formula  space group  system  observed  theory  remark  result
copper zinc oxide (CuZnO2)  P3m1, #156  (11-20) surface plane, 6.4 Å film  -  GGA-PBEsol  -  mean distance to the nearest neighbour 1.876 Å; distance between the film's outermost nuclei 4.968 Å; shortest distance between two atoms 1.816 Å
orthorhombic PbCl2  -  (0 1 0) surface plane, 6.7 Å film  -  r²SCAN  -  mean distance to the nearest neighbour 2.811 Å; distance between the film's outermost nuclei 7.007 Å; shortest distance between two atoms 2.690 Å
indium gallium nitride (InGa5N6)  Cm, #8  -  -  PBE+D3(BJ)  doubtful: the cell isn't fully relaxed  volume 12.3 Å³ per atom
MnSiO4  Cmmm, #65  Al_Mn center, 1 in 6  -  GGA-PBE  -  lattice constant a 6.158 Å; lattice constant b 6.151 Å; lattice constant c 2.761 Å; mean distance from the doped site to its 6 nearest neighbours 1.892 Å; change in volume per atom -0.448 %
barium hafnium zirconium sulfide (Ba4HfZr3S12)  P-1, #2  -  -  r²SCAN  -  density 4.606 g/cm³; mean distance to the nearest neighbour 2.662 Å; lattice constant a 7.028 Å; lattice constant b 7.107 Å; lattice constant c 10.01 Å; mean distance from Zr to its 6 nearest neighbours 2.550 Å
LaYAl4 intermetallic  F-43m, #216  Zr_La center, 1 in 4  -  SCAN  -  substitution energy 0.13 eV
InGaPAs  P3m1, #156  (11-20) surface plane, 4.1 Å film  -  GGA-PBE  -  calculated band gap 1.88 eV
LiPd2Cu intermetallic  Fm-3m, #225  (1 1 0) surface plane, 6.4 Å film  -  DFT-LDA  -  work function 4.90 eV
magnesium zinc oxide (MgZn2O3)  I-4m2, #119  V_O (q = 0) center (next to 2 Mg and 2 Zn), 30-atom cell, from the pure elements  -  vdW-DF-cx  -  defect formation energy 5.25 eV
Hg  P6/mmm, #191  (11-20) surface plane, 14.0 Å film  bulk Hg (solid, R-3m): band gap = 0 eV (a metal, no gap)  GGA-PBEsol  -  calculated band gap 0.00 eV
lead zirconium titanium oxide (Pb3ZrTi2O9)  Pmm2, #25  V_O (q = 0) center (site 6 of 6), 30-atom cell, from the pure elements  -  MACE-MPA-0+D3(BJ) (machine-learned potential)  -  defect formation energy 5.07 eV
Ge3C2S2  P3, #143  -  -  optB88-vdW  -  density of states within about 0.4 eV of the Fermi level 0.177 states/eV per atom
manganese arsenide (MnAs)  Pnma, #62  (1 0 0) surface plane, 10.8 Å film  -  GGA-PBE  doubtful: it includes the strain energy of another functional's geometry  surface energy 1.51 J/m²
zirconium sulfide (ZrS2)  P-3m1, #164  atomically thin sheet, 5 layers  bulk ZrS2 (1T, P-3m1): band gap = 1.7 eV  HSE06@PBE  -  calculated band gap 1.80 eV
tantalum niobium carbide (Ta2NbC3)  Immm, #71  -  -  r²SCAN  -  energy of formation -0.73 eV per atom
MgZnSi2O6  R3  -  -  GGA-PBEsol  -  lattice constant a 4.751 Å; lattice constant c 13.70 Å
3R-WS2  R3m  sheet, 2 layers  WS2 (R3m): ionisation energy = 5.74 eV (film, 1 layer)  vdW-DF  -  ionization potential 5.48 eV
AgRhO2  P63/mmc  (10-10) surface, 5.3 Å film  -  PW91  -  electron affinity 4.49 eV
β-CsPbI3  -  -  CsPbI3 (Pnma): volume = 44.39 Å³/atom (293 K, diffraction)  GGA-PBE  -  volume 50.8 Å³ per atom
C15 TiCo2  -  Mo_Ti center, 1 in 8  -  GGA-PBE  -  density of states within about 0.4 eV of the Fermi level 1.438 states/eV per atom; spin polarisation near the Fermi level -6.50 %; largest spin moment on one atom 0.225 μB
ordered Ga0.5Al0.5N  P3m1, #156  Mn_Al center (site 1 of 2), 1 in 8  -  HSEsol  doubtful  net spin moment of the cell 4 μB
W3MoS7Te  Cm, #8  -  -  PET-OMAD-S+D3(BJ) (machine-learned potential)  -  volume 17.4 Å³ per atom
In4Ga2TeSe5  Cm, #8  atomically thin sheet, 1 layer  -  PBE+D3(BJ)  -  calculated band gap 1.14 eV
titanium tantalum silicide (TiTaSi4)  C2, #5  Al_Si center (site 4 of 4), 1 in 20  -  GGA-PBE  -  substitution energy -0.29 eV